V2MnFe6Al3 (Immm), (100) surface / r2SCAN meta-GGA / specific surface energy 2.52 J/m^2
monoclinic Nb2SrO6 (012) / r2SCAN meta-GGA / specific surface energy 0.84 J/m^2
cobalt aluminum germanide Co6Al5Ge (Cmmm) / r2SCAN meta-GGA / compression modulus 186 GPa
RuAsSe (Pc) / r²SCAN+rVV10 / modulus of rigidity (G) 102 GPa / Young's modulus 249 GPa
calcium osmium oxide CaOs2O6 (P-31m) / r2SCAN meta-GGA / cell volume per atom 12.9 Å^3/atom
cesium copper sulfide CsCu3S3 (Pm-3n), (110) slab / r2SCAN meta-GGA / specific surface energy 0.43 J/m^2
intermetallic Nb3W (Pmma) / r2SCAN meta-GGA / ΔHf -0.02 eV/atom
barium lutetium manganese oxide BaLu2MnO5 (Pnma) / r²SCAN+U / magnetic moment per atom 0.00 Bohr magnetons per atom
intermetallic Mn2Fe3Ni3 (R-3m) / r2SCAN meta-GGA / ΔHf -0.12 eV/atom
silver cobalt platinum oxide AgCoPtO4 (Imma) / r2SCAN meta-GGA / calculated band gap 1.15 eV
Ga3AsS3 (P6_3mc) / DD-RSH-CAM with spin-orbit coupling / calculated band gap 2.76 eV
Rb2PtC2 (P4122) / r2SCAN meta-GGA / density ρ 4.93 g/cm^3 / energy relative to the most stable decomposition products 17 meV per atom / E_coh 4.62 eV/atom
Ti2Al2Y2SrBaO12 (Cm) / r2SCAN meta-GGA / density ρ 5.51 g/cm^3 / energy relative to the most stable decomposition products 66 meV per atom / E_coh 6.60 eV/atom
perovskite TaKO3 / PBEsol, harmonic / minimum PBEsol ω_opt at Γ (< 0 if imaginary) 56 cm-1 / highest Γ-point phonon frequency without LO-TO splitting (PBEsol) 527 cm-1 / PBEsol frequency of the softest cell-doubling mode (negative values denote imaginary modes) 52 cm-1 / most negative phonon frequency (PBEsol, 0 if no imaginary modes) 0 cm-1 / PBEsol highest phonon frequency ω_max 916 cm-1 / ⟨ωph⟩ from PBEsol 312 cm-1 [lab value: highest zone-centre phonon 546 cm⁻¹ (single crystal, 300 K, hyper-Raman scattering)]
KTlCdSe3 (Cc) / r²SCAN+rVV10 / ΔHf -0.77 eV/atom
iridium molybdenum oxide Ir2MoO6 (P4_2/mnm) / r²SCAN+U / modulus of rigidity (G) 101 GPa / Young's modulus 271 GPa